{"formula": "4H-SiC crystal grown at 2200 °C (anion share 1) with Ga incorporated at 10^20 cm⁻³", "xc": "VASP (PBEsol with hybrid band edges)", "acceptor ionization energy E_A [eV]": 0.454, "log₁₀ of the solubility C_sol in cm⁻³": 19.47, "supersaturation (μ − μ_sat) [eV]": 0.422}
{"formula": "BaCaPt", "sg": "I4/mmm, tetragonal", "xc": "PBE", "formation enthalpy [eV per atom]": -0.64}
{"formula": "LiBr·H2O", "sg": "Cmcm", "xc": "r2SCAN", "crystallographic density D_x [g/cm³]": 2.75, "decomposition energy (negative if stable) [meV per atom]": -9, "cohesive energy per atom [eV per atom]": 3.44, "measured": "LiBr(H2O) (phase not stated): density 2.51 g/cm³"}
{"formula": "Al-doped Si (3×10¹⁶ cm⁻³) under a strain of +0.36%", "xc": "VASP (r²SCAN)", "remark": "the next with an even envelope", "energy gap to the next level [meV]": 26.6}
{"formula": "Sc₂Ni", "sg": "P6̄2m, hexagonal", "xc": "r2SCAN", "crystallographic density D_x [g/cm³]": 4.38, "decomposition energy (negative if stable) [meV per atom]": 43, "cohesive energy per atom [eV per atom]": 4.53, "density of states at the Fermi energy [per eV per atom]": 1.13}
{"formula": "LiCaH₃", "sg": "Pnma, orthorhombic", "xc": "r2SCAN", "formation enthalpy [eV per atom]": -0.57}
{"formula": "GaAs with 40% GaP, doped with 10^17.9 cm⁻³ Be, grown at 1000 °C with anion share 0.5 and 10^0 bar of hydrogen", "xc": "VASP (PBEsol with hybrid band edges)", "remark": "in holes, at the solubility limit", "log₁₀(doping limit/cm⁻³)": 19.87}
{"formula": "ordered Sn₀.₅Ge₀.₅S", "sg": "P2/m, monoclinic", "xc": "rev-vdW-DF2", "net magnetic moment μ [μB/atom]": 0.00}
{"formula": "Cs₂ZnTi₂O₆", "sg": "C222₁, orthorhombic", "xc": "r2SCAN", "atomic volume [Å^3/atom]": 18.6}
{"formula": "fcc ScH₃(111)", "xc": "r²SCAN+rVV10", "work function Φ [eV]": 4.42}
{"formula": "MgAs₂O₆", "sg": "P3̄1m, trigonal", "xc": "r2SCAN", "calculated VBM–CBM gap [eV]": 4.05}
{"formula": "ThUTe₂", "sg": "P4/mmm, tetragonal", "xc": "r2SCAN", "largest site-resolved magnetic moment [Bohr magnetons]": 2.82, "J_s [T]": 0.00, "spin polarization ratio at the Fermi energy (absolute value) [%]": 0.0, "energy of the lowest non-ferromagnetic order relative to the ferromagnetic state [meV per magnetic atom]": -36}
{"formula": "antiferroelectric orthorhombic PbHfO₃", "xc": "PBEsol", "net magnetic moment μ [μB/atom]": 0.00}
{"formula": "Al₃BC", "sg": "P6₃/mmc, hexagonal", "xc": "r²SCAN+rVV10", "atomic volume [Å^3/atom]": 12.0}
{"formula": "ThCr₂Si₂", "sg": "I4/mmm, tetragonal", "xc": "PBE", "largest site-resolved magnetic moment [Bohr magnetons]": 2.29, "J_s [T]": 0.00, "spin polarization ratio at the Fermi energy (absolute value) [%]": 0.0, "energy of the lowest non-ferromagnetic order relative to the ferromagnetic state [meV per magnetic atom]": -158, "measured": "ordered moment 1.2 μB (for Cr, give or take 0.15, at 1.5 K, by neutron diffraction, on a powder)"}
{"formula": "Ge, doped with 10^19 cm⁻³ Ga, grown at 900 °C", "xc": "Our DFT code (r²SCAN)", "log10 of the free hole concentration p in cm⁻³": 19.01, "supersaturation (μ − μ_sat) [eV]": -1.04}